First-principles data

We ran PBE on rhombohedral C5 Ti8 (R-3m, No. 166) and found that its formation energy per atom is -0.79 eV atom⁻¹.

We ran SevenNet-0 (machine-learned potential) on monoclinic O3 Pb1 Te1 (P2<sub>1</sub>/m, No. 11) (uniaxial strain ∥ [010]: -1%) and found that its energy relative to the unstrained structure is 0.333 meV/atom and its uniaxial stress σ (positive in tension) is -0.602 GPa.

When tetragonal Br1 Cs2 I1 (P4/mmm, No. 123) is calculated with LDA, the G<sub>VRH</sub> is 12.99 GPa, the E<sub>VRH</sub> is 32.90 GPa, the elastic stiffness constant C<sub>11</sub> is 39.25 GPa, the elastic stiffness constant C<sub>12</sub> is 15.29 GPa and the elastic stiffness constant C<sub>13</sub> is 15.48 GPa.

When hexagonal Ge1 Pt6 Si1 Sn1 (P-6, No. 174) is calculated with r²SCAN, the D(E) averaged from about 0.2 eV below to about 0.2 eV above E<sub>F</sub> is 0.181 states/eV per atom.

We ran vdW-DF on NbTaCSi (R3m) (remark: doubtful: it includes the strain energy of another functional's geometry) and found that its formation energy per atom is -0.38 eV atom⁻¹.

When tetragonal Bi2 O10 Sb1 Ta1 (P4mm, No. 99) (external pressure of 4.5 GPa) is calculated with PET-OMat-S (machine-learned potential), the mean atomic volume is 19.6 A^3/atom.

We ran BLYP on rhombohedral Co3 In2 Te2 (R-3m, No. 166) (ferromagnetic (0001) planes stacked antiferromagnetically) and found that its D(E) averaged from about 0.4 eV below to about 0.4 eV above E<sub>F</sub> is 0.967 states/eV per atom and its maximum spin magnetic moment on a single atom is 0.451 μ_B.

We ran PBE+U on monoclinic Mn1 O4 P1 Tl1 (P2<sub>1</sub>/c, No. 14) and found that its maximum spin magnetic moment on a single atom is 4.620 μ_B.

When tetragonal Ca1 Li1 O2 (P4/mmm, No. 123) is calculated with PBE+D4, the D(E) averaged from about 0.4 eV below to about 0.4 eV above E<sub>F</sub> is 0.657 states/eV per atom and the maximum zone-centre vibrational frequency of the computational cell is 626.9 cm-1.

We ran PBE on tetragonal Hf2 O8 Sc1 Ta1 (I-4, No. 82) (+3% biaxial strain in (001), no Poisson relaxation) and found that its m<sub>e</sub>* is 1.79 mₑ.

When hexagonal Ge6 Mn3 Nb3 Y1 (P6mm, No. 183) (-1.6% (0001) biaxial strain) is calculated with r²SCAN, the magnetization M is 0.52 μB per atom.

We ran PBE on monoclinic Fe3 Mn1 (P2/m, No. 10) and found that its D(E) averaged from about 0.2 eV below to about 0.2 eV above E<sub>F</sub> is 1.068 states/eV per atom, its ⟨v<sub>F</sub>⟩ is 2.616 10⁵ m/s, its electron spin polarization in an energy window around E<sub>F</sub> is 46.68 % and its maximum spin magnetic moment on a single atom is 2.172 μ_B.

When trigonal Al6 N1 P5 (P31m, No. 157) (-1.2% (0001) biaxial strain) is calculated with HSE06@PBE, the theoretical E<sub>g</sub> is 2.21 eV.

When tetragonal O6 Ru1 Sn1 Sr2 (I4/m, No. 87) is calculated with vdW-DF, the formation energy per atom is -2.17 eV atom⁻¹.

When tetragonal Cl2 Cs2 F4 Zr1 (P4/mmm, No. 123) is calculated with vdW-DF-C09, the N(E<sub>F</sub>) is 0.389 states/eV per atom.

We ran r²SCAN+rVV10 on rhombohedral Al1 In1 O4 Zn1 (R3m, No. 160) (remark: doubtful: it includes the strain energy of another functional's geometry) and found that its formation energy per atom is -2.38 eV atom⁻¹.

We ran PBEsol on hexagonal Lu (P6<sub>3</sub>/mmc, No. 194) and found that its mean atomic volume is 27.5 A^3/atom. When it is measured, the volume is 29.50 Å³/atom (diffraction).

We ran AM05 on monoclinic C2 N3 V2 W3 (Pm, No. 6) and found that its formation energy per atom is -0.78 eV atom⁻¹.

When orthorhombic Fe1 Mn1 Pd1 Pt1 (Pmmm, No. 47) is calculated with MACE-MPA-0 (machine-learned potential) (remark: not the ground state), the G<sub>VRH</sub> is 71.70 GPa, the E<sub>VRH</sub> is 189.7 GPa, the Poisson's ratio (Hill) is 0.323, the longitudinal wave velocity of the polycrystalline aggregate is 4.806 km/s, the shear sound speed (polycrystalline) is 2.457 km/s and the Debye temperature derived from elastic moduli is 336.7 K.

We ran PET-OMAD-S+D3(BJ) (machine-learned potential) on Y2ScInN4 (I4/mmm) (-1% biaxial strain in the (110) plane) and found that its minimum optical phonon frequency ω<sub>min</sub> at the Γ point (imaginary modes negative) is 131.6 cm-1.

We ran PBE+D3(BJ) on orthorhombic Al1 Br4 Li1 (Cmmm, No. 65) and found that its density ρ is 3.989 g/cm³, its average nearest-neighbor distance is 2.507 Å, its length of lattice vector a is 8.381 Å, its b is 9.359 Å, its cell parameter along the c axis is 3.753 Å and its average distance from the Li site to its 4 nearest neighbors is 2.551 Å.

When Se (P3121) (+1.5% biaxial strain in the (0001) plane) is calculated with r²SCAN+rVV10, the hole effective mass (harmonic mean over directions) is 0.399 mₑ, the energy relative to the unstrained structure is 0.563 meV/atom and the average in-plane stress (tensile positive) is 0.289 GPa. Measurements on unstrained Se (trigonal, P3121) find a hole mass of 1.4 m_e (density-of-states).

When W2PtS4Se2 (Cm) is calculated with LDA (remark: doubtful: it includes the strain energy of another functional's geometry), the formation energy per atom is -0.55 eV atom⁻¹.

When monoclinic Cd3 Se4 Zn1 (P2<sub>1</sub>, No. 4) is calculated with r²SCAN+D4, the theoretical E<sub>g</sub> is 1.21 eV.

When tetragonal Br1 Cl1 Tl2 (P4/mmm, No. 123) is calculated with HSE06@PBE, the theoretical E<sub>g</sub> is 2.70 eV.

We ran HSE06 on α-quartz SiO<sub>2</sub> and found that its theoretical E<sub>g</sub> is 7.87 eV. Measurements on SiO2 (P3221) find a band gap of 9.0 eV (quartz, approximate).

When trigonal Al2 Ca1 Ge2 (P-3m1, No. 164) is calculated with PET-OMat-S (machine-learned potential), the mean atomic volume is 21.9 A^3/atom. As measured, Al2 Ca1 Ge2 (P-3m1) has a volume of 21.68 Å³/atom (293 K, diffraction).

We ran PBE on MnAg3 (Pmm2) and found that its magnetization M is 1.02 μB per atom.

When orthorhombic O8 Ta1 V3 (Cmmm, No. 65) (-1.6% (100) biaxial strain) is calculated with PET-OMat-S (machine-learned potential), the energy relative to the unstrained structure is 10.13 meV/atom and the average in-plane stress (tensile positive) is -9.711 GPa.

When orthorhombic Au1 Co1 Mg1 (Amm2, No. 38) is calculated with SevenNet-0 (machine-learned potential) (remark: without LO-TO splitting), the ω<sub>max</sub>(Γ) is 297 cm-1.

When Na2SrGeS4 (I-42m) (+3% uniaxial strain along [001]) is calculated with r²SCAN, the length of lattice vector a is 7.090 Å, the cell parameter along the c axis is 7.734 Å, the density ρ is 2.857 g/cm³, the average nearest-neighbor distance is 2.455 Å, the smallest first-neighbour distance of germanium is 2.222 Å and the largest Ge–ligand distance in the first coordination shell is 2.222 Å. Experimentally, unstrained Na2SrGeS4 (trigonal, R3c) has a density of 2.998 g/cm³ (calculated from X-ray cell).

When awaruite (Ni<sub>3</sub>Fe) is calculated with PBEsol, the mean atomic volume is 10.6 A^3/atom. As measured, it has a volume of 11.14 Å³/atom (diffraction).